DFT results

HISS gives ZrAgGa (I4mm, No. 107) a volume of 18.2 Å3/atom. optB88-vdW gives HfPtPdCu (I$\bar{4}$m2, No. 119) a volume of 15.7 Å3/atom. rMS-RPBEl predicts that Ag2B (P63/mmc) has a volume of 14.1 Å3/atom. MACE-MPA-0 (machine-learned potential) predicts that TaCu$_{3}$Zn$_{2}$ (P4/mmm, No. 123) has a volume of 13.6 Å3/atom. r²SCAN predicts that BaNa$_{2}$HfSe$_{3}$S (Cm, No. 8) has a volume of 27.9 Å3/atom. HSE gives In$_{2}$GeS (R$\bar{3}$m, No. 166) a volume of 22.6 Å3/atom. DFT-LDA gives YAgSe$_{2}$ (C2/m, No. 12) (-1% biaxial strain in the (010) plane) a volume of 23.9 Å3/atom. GGA-PBEsol predicts that wurtzite CdSe (+0.8% biaxial strain in the (11-20) plane) has a volume of 28.5 Å3/atom. As measured, unstrained CdSe (P63mc) has a volume of 28.05 Å³/atom (diffraction). GGA-PBEsol gives Cs$_{2}$Sn$_{2}$BrCl$_{5}$ (Cm, No. 8) a volume of 33.0 Å3/atom. r²SCAN gives Ca$_{2}$Cu$_{2}$AsSb (P$\bar{6}$m2, No. 187) a volume of 21.6 Å3/atom. TM gives TiSi2C3 (P3m1) a volume of 11.2 Å3/atom. r²SCAN gives Ca2CuO3 (Immm) (-2% uniaxial strain along [100]) a volume of 12.2 Å3/atom. Experimentally, unstrained Ca2CuO3 (Immm) has a volume of 12.56 Å³/atom (diffraction).